## WRh [Pmma], +2.4% biaxial strain in the (010) plane, other dimensions held
r2SCAN results
lowest zone-centre optic mode frequency (negative when imaginary): 50.01 cm-1

## BaHfP2O8 [C2/m], -0.75% uniaxial strain along [001]
r2SCAN results
remark: without LO-TO splitting
highest optical phonon frequency at Γ: 1199 cm-1

## Mg2CdZnO4 [Pmmm, No. 47]
RS-DDH results
theoretical lowest direct bandgap: 3.365 eV

## InAl2GaO6 [Cm, No. 8]
PBEsol results
ΔH_f: -2.37 eV per atom

## HfTiMoPd [P4mm]
r2SCAN results
electron-phonon resistivity at 300 K: 19.2 μΩ·cm

## HfRuRhGa [F-43m, No. 216], (001) plane strained biaxially by +1.5%
r2SCAN results
remark: without LO-TO splitting
highest optical phonon frequency at Γ: 219 cm-1

## InS (indium(II) sulfide) [Cmcm, No. 63]
r2SCAN results
volume: 22.5 Å³ per atom
experiment: InS (Pnnm): volume 23.29 Å³/atom (diffraction)

## K2CaIBr3 [Cm, No. 8], +3% axial strain in the [010] direction
r2SCAN results
lowest zone-centre optic mode frequency (negative when imaginary): 42.60 cm-1
average electronic part of the relative permittivity: 2.874
mean long-wavelength refractive index: 1.695